First-principles data

Q: What does DFT (PBEsol) give for Cd4HgS5 [I-4]?
A: The cell volume per atom is 24.8 Å³ per atom.

Task: estimate the r2SCAN meta-GGA result for La2AsTe [No. 166] ((11-20) biaxial strain, ε = -1%).
Answer: DOS near EF (about ±0.2 eV) 0.435 states/eV per atom, average Fermi velocity 5.475 10⁵ m/s, elastic strain energy 2.388 meV per atom and direction-averaged in-plane stress σip (positive for tension) -1.219 GPa

Task: estimate the r2SCAN meta-GGA result for AlB6N4P3 [No. 160] ((0001) biaxial strain, ε = +1.5%).
Answer: frequency of the lowest Γ-point optical mode (negative values denote imaginary frequencies) 107.9 cm⁻¹

Task: estimate the HISS+SOC result for RhRb3H6 [No. 225].
Answer: calculated Eg (direct) 5.175 eV

Q: What does DFT (PBEsol) give for BaIrRhB2 [I-4m2] (remark: without LO-TO splitting)?
A: The highest Γ-point phonon frequency is 574 cm⁻¹.

Task: estimate the N12 result for ordered Hf0.25Zr0.25Ti0.5N [No. 139].
Answer: DOS near EF (about ±0.2 eV) 0.414 states/eV per atom

Q: What does DFT (PBEsol) give for ordered Sr0.25Ca0.75S [No. 166]?
A: The mh* (harmonic average over directions) is 0.480 m_e, the isotropic shear modulus μ (Hill approximation) is 39.60 GPa, the E_Hill is 97.15 GPa, the C11 is 108.7 GPa and the C12 is 30.51 GPa.

Task: estimate the rigid-ion Morse (force field) result for ZnAl2O4 spinel [Fd-3m] (-2.25% uniaxial strain along [110]).
Answer: cell volume per atom 9.2 Å³ per atom
When unstrained ZnAl2O4 (Fd-3m) is measured, the volume is 9.44 Å³/atom (diffraction).

Q: What does MACE-MPA-0+D3(BJ) (machine-learned potential) give for Ba2CdSeO6 [Fm-3m]?
A: The formation energy per atom is -1.95 eV/atom.

Task: estimate the r2SCAN meta-GGA result for AuF (gold monofluoride) [No. 141] (remark: doubtful).
Answer: electron effective mass 1.46 m_e

Q: What does DFT (PBEsol) give for Ga2Zn2O5 [No. 160] ((10-10) biaxial strain, ε = -3%)?
A: The frequency of the lowest Γ-point optical mode (negative values denote imaginary frequencies) is 57.33 cm⁻¹.

Q: What does WC give for HfSi [Cmcm] (remark: doubtful: it includes the strain energy of another functional's geometry)?
A: The formation energy per atom is -0.87 eV/atom.
Experimentally, HfSi (Pnma) has a formation enthalpy of -34 kcal/mol (298 K, listed as formation energy).